Simulation summary

Mg2Y3In [P4/mmm], (110) surface, 10.6 Å film by v2-sregTM -> calculated energy gap 0.00 eV
HfSn2PtSe8 [Cm], sheet, 1 layer by HSE06+D3 -> calculated energy gap 1.59 eV
orthorhombic ordered AlAs$_{0.2}$Sb$_{0.8}$(100) slab [Imm2], 6.4 Å thick layer by HSE12s+SOC -> calculated energy gap 0.53 eV
Cd$_2$MgS$_3$, (10-10)-oriented slab, thickness ≈ 10 Å, indexed as {211} in the underlying cubic cell, Hg substituted for the outermost Cd by N12-SX -> calculated energy gap 1.26 eV
V8Au2AlSiB4 [Imm2] by DFT-PBEsol -> calculated energy gap 0.00 eV
monoclinic Sr$_3$BaGe$_2$As$_4$ [P2$_1$] by DFT-HSE06 -> calculated energy gap 0.99 eV
monoclinic Pt$_2$ZrS$_2$Se$_4$ [Cm], atomically thin sheet, 1 monolayer by rVV10 -> calculated energy gap 0.81 eV
orthorhombic InLa$_2$Ge(110) slab [Amm2], 9.4 Å thick layer by DFT-HSE06 -> calculated energy gap 0.00 eV
trigonal NiPt$_3$Co$_2$ [P-3m1] by DFT-PBEsol -> calculated energy gap 0.00 eV
orthorhombic Pt$_2$ScGe [Cmcm] by rSCAN -> calculated energy gap 0.00 eV
Zr3Zn2O [P4132], (001) surface, 7.2 Å film by DFT-HSE06 -> calculated energy gap 0.00 eV
monoclinic Zn$_4$Ca$_3$SrO$_8$ [Pm] by DFT-HSE06 -> calculated energy gap 3.78 eV
tetragonal In$_4$RhSc$_5$ [P4/mmm] by DFT-PBEsol -> calculated energy gap 0.00 eV
rhombohedral AcNaPo$_2$(11-20) slab [R-3m], 12.0 Å thick layer by HSEsol -> calculated energy gap 1.62 eV
tetragonal BiSn$_4$In$_{10}$ [I4/m] by DFT-HSE06 -> calculated energy gap 0.00 eV
monoclinic MoV$_{10}$(100) slab [C2/m], 5.3 Å thick layer by DFT (LDA) -> calculated energy gap 0.00 eV
BeZn2Te3 [P3m1] by DFT-HSE06 -> calculated energy gap 2.68 eV
orthorhombic-I zirconium dioxide [Pbca] by HISS -> calculated energy gap 6.29 eV [experiment: ZrO2 (phase not stated): band gap 6.0 eV (298 K)]
hexagonal CaZnOS (calcium zinc oxysulfide) [P6$_3$mc], (11-20) surface plane, 7.5 Å thick layer by r2SCAN+D3(BJ)-ATM -> calculated energy gap 3.36 eV [experiment: CaZnOS (P63mc): optical gap 4.5 eV (the peak of the host exciton's band, not its onset, at 10 K, by luminescence excitation spectroscopy, on a powder)]
tetragonal Pt$_3$TaMg$_2$(101) slab [P4/mmm], 11.1 Å thick layer by HISS -> calculated energy gap 0.00 eV
orthorhombic Al$_3$NiAu$_2$Zr$_2$Hf [Amm2] by DFT-PBEsol -> calculated energy gap 0.00 eV
tetragonal MnNb$_2$Ta$_2$ [I4/mmm] by DFT-HSE06 -> calculated energy gap 0.00 eV
triclinic CrGe$_2$F$_6$ [P-1] by HISS -> calculated energy gap 4.36 eV
monoclinic Hf$_2$YCa$_3$As$_6$(010) slab [C2/m], 11.9 Å thick layer by r2SCAN+SOC -> calculated energy gap 0.00 eV
cubic MoNaF$_6$ [Fm-3m] by DFT-PBEsol -> calculated energy gap 0.00 eV
DyCuOSe [P4/nmm] by DFT-r2SCAN (remark: not the ground state; doubtful: so small a gap may close between the k-points) -> calculated energy gap 0.06 eV
orthorhombic ordered CdS$_{0.75}$Se$_{0.25}$ [Pmmm] by DFT-HSE06 -> calculated energy gap 0.79 eV
triclinic MgGaZn$_2$ [P-1] by DFT-PBEsol -> calculated energy gap 0.00 eV
hexagonal AlPt$_2$Y$_3$Mg$_3$(10-10) slab [P-62m], 6.4 Å thick layer by HISS+SOC -> calculated energy gap 0.00 eV
tetragonal BaLi$_2$SiTe$_4$(100) slab [I-42m], 11.2 Å thick layer by DFT-PBEsol -> calculated energy gap 1.21 eV
monoclinic CrLiGe$_2$O$_6$(001) slab [C2/c], 10.2 Å thick layer by DFT-r2SCAN -> calculated energy gap 1.24 eV
Mg4NiAu2 [R-3m], (10-10) surface, 5.2 Å film by rMS-RPBEl -> calculated energy gap 0.00 eV